Simulation summary

Compound & Space group & System & Functional & Remark & Result & measured \\
\hline
GeTiW & R3m & - & GGA-PBEsol & without LO-TO splitting & highest optical phonon frequency at Γ 283 1/cm & - \\
YRh2 & Fd-3m & - & GGA-PBEsol & - & near-Fermi-level density of states (DOS, window half-width ≈ 0.2 eV) 0.552 states/eV per atom; directionally averaged bare plasma frequency 3.595 eV; orientation-averaged ρλ product 16.48 10⁻¹⁶ Ω m² & - \\
AuCdSn & P6$_3$/mmc & - & GGA-PBEsol & - & mean atomic volume 21 Å³ per atom & - \\
T2-Al$_2$C$_2$Mg & - & - & GGA-PBEsol & - & m$_h$* (harmonic average over directions) 0.607 m_0; Hill-averaged shear modulus G$_H$ 94.96 GPa; modulus of elasticity (Hill average) 231.8 GPa; elastic stiffness constant C$_{11}$ 337.9 GPa; elastic stiffness constant C$_{12}$ 90.10 GPa & - \\
As$_2$BGa & P-4m2 & - & GGA-PBEsol & without LO-TO splitting & highest optical phonon frequency at Γ 607 1/cm & - \\
cubic CdF$_2$ & - & - & GGA-PBEsol & without LO-TO splitting & highest optical phonon frequency at Γ 304 1/cm & highest zone-centre phonon = 315 cm⁻¹ (300 K, Raman scattering) \\
InP & - & under biaxial strain of -1.5% in the (001) plane, other dimensions fixed & WC & - & computed E$_g$^dir 0.657 eV & unstrained InP (cubic (-43m), F-43m): band gap = 1.35 eV \\
AgAl$_3$ & Pm-3m & same cell size and shape as CuAl$_3$ & rev-vdW-DF2 & - & near-Fermi-level density of states (DOS, window half-width ≈ 0.2 eV) 0.324 states/eV per atom & - \\
rock salt OSr & - & biaxial ε$_∥$ = +0.75%, (001) plane & rigid-ion Morse (force field) & - & mean atomic volume 17 Å³ per atom & unstrained OSr (Fm-3m): volume = 17.01 Å³/atom (diffraction) \\
GeSi3 & P3m1 & -1% biaxial strain in the (0001) plane & r2SCAN meta-GGA & - & mean atomic volume 20 Å³ per atom & - \\
N$_2$SiZn & R3m & biaxial ε$_∥$ = +0.75%, (0001) plane & PBE+D3(BJ) & - & cell parameter a 3.080 angstrom; c 15.54 angstrom; crystallographic density D$_x$ 4.740 g/cm3; average distance from each atom to its closest neighbor 1.785 angstrom; minimum distance from Si to its nearest neighbors 1.655 angstrom; longest Si bond length in the first coordination shell 1.655 angstrom & - \\
AgCu2Sn & P-6m2 & - & r2SCAN meta-GGA & - & near-Fermi-level density of states (DOS, window half-width ≈ 0.2 eV) 0.398 states/eV per atom; average v$_F$ 9.805 10⁵ m/s; directionally averaged bare plasma frequency 8.223 eV; intraband plasma frequency ω$_p$ (E ∥ ab) 8.272 eV; ħω_p,c 8.125 eV; orientation-averaged ρλ product 7.962 10⁻¹⁶ Ω m² & - \\
ScInN2 & R-3m & - & optB86b-vdW & - & lowest optical phonon frequency at Γ (imaginary shown as negative) 134.0 1/cm & - \\
CNSiTi & P4/mmm & - & GGA-PBEsol & - & mean atomic volume 9 Å³ per atom & - \\
AlB$_3$N$_4$ & P-43m & [110], [001] shear strain component = +1.12% & GGA-PBEsol & - & polycrystalline longitudinal sound velocity 13.64 km/s; transverse elastic wave velocity in the polycrystal 8.417 km/s; elastic Debye temperature θ$_D$ 1448 K & - \\
AuCu3-type In$_3$Y & - & - & r2SCAN meta-GGA & - & intrinsic resistivity at 300 K 13 μΩ·cm & resistivity = 8 μΩ cm (single crystal, 295 K, four-wire resistance) \\
chalcopyrite AgGaSe$_2$ & I-42d & - & HSE06@PBE & - & computed E$_g$^dir 1.258 eV & band gap = 1.83 eV \\
PtCu3 & Pm-3m & -0.75% biaxial strain in the (111) plane & r2SCAN meta-GGA & - & ρλ figure of merit for basal-plane transport 8.396 10⁻¹⁶ Ω m²; product of resistivity and electron mean free path along the c direction 9.798 10⁻¹⁶ Ω m²; E(ε) − E(0) 1.390 meV/atom; average in-plane stress (tensile positive) -2.450 GPa & - \\
HgSeTe$_2$Zn$_2$ & I-4m2 & - & PET-OMat-S+D3(BJ) (machine-learned potential) & - & compression modulus 49 GPa & - \\
CaP$_2$Pd$_2$ & I4/mmm & - & GGA-PBEsol & - & intrinsic resistivity at 300 K 18 μΩ·cm & - \\
cubic AsB & F-43m & at 12 GPa & PBE+D3(BJ) & - & electron band mass 0.29 m_0 & - \\
Nb3W & Fm-3m & - & GGA-PBEsol & - & compression modulus 216 GPa & - \\
AsGa & - & under biaxial strain of +3% in the (111) plane, other dimensions fixed & bond-order (force field) & - & E(ε) − E(0) 21.91 meV/atom; average in-plane stress (tensile positive) 4.845 GPa & - \\
LaO$_2$Rb & R-3m & - & AM05 & - & mean atomic volume 20 Å³ per atom & volume = 19.82 Å³/atom (diffraction) \\
zinc-blende CdS & F-43m & +2.4% biaxial strain in the (001) plane & GGA-PBEsol & - & crystallographic density D$_x$ 4.788 g/cm3; average distance from each atom to its closest neighbor 2.536 angstrom; minimum distance from Cd to its nearest neighbors 2.536 angstrom; longest Cd bond length in the first coordination shell 2.536 angstrom; out-of-plane strain ε$_⊥$ for the (001) orientation -3.672 % & unstrained CdS (cubic, F-43m): density = 4.82 g/cm³ \\
cubic SiV$_3$ & - & same cell size and shape as V$_3$Co & GGA-PBEsol & - & near-Fermi-level density of states (DOS, window half-width ≈ 0.2 eV) 1.446 states/eV per atom & - \\
fcc La & - & - & GGA-PBEsol & - & cell parameter a 5.146 angstrom; crystallographic density D$_x$ 6.772 g/cm3; average distance from each atom to its closest neighbor 3.638 angstrom & a = 5.307 Å (β (fcc), 99.6% pure), density = 6.17 g/cm³ (β (cubic)) \\
B$_8$MgSc$_3$ & P6/mmm & - & GGA-PBEsol & - & near-Fermi-level density of states (DOS, window half-width ≈ 0.4 eV) 0.291 states/eV per atom; Hill-averaged shear modulus G$_H$ 182.0 GPa; modulus of elasticity (Hill average) 413.0 GPa; elastic stiffness constant C$_{11}$ 491.7 GPa; elastic stiffness constant C$_{13}$ 62.25 GPa; elastic stiffness constant C$_{33}$ 366.1 GPa & - \\
GaN$_3$Sc$_2$ & P-3m1 & same cell size and shape as Sc$_2$InN$_3$ & HSE06 hybrid DFT & - & computed bandgap 1.9 eV & - \\
body-centered cubic Na & - & - & optB88-vdW & - & mean atomic volume 36 Å³ per atom & volume = 37.71 Å³/atom (5 K, diffraction) \\
vacancy-ordered double perovskite Cs2SnCl6 & Fm-3m & -1% biaxial strain in the (001) plane & GLLB-SC & doubtful & m$_h$* (harmonic average over directions) 2.096 m_0 & - \\
AlGeLa & I4$_1$md & at 1.5 GPa & r2SCAN meta-GGA & - & mean atomic volume 23 Å³ per atom & AlGeLa (I41md) at ambient pressure: volume = 23.23 Å³/atom (diffraction) \\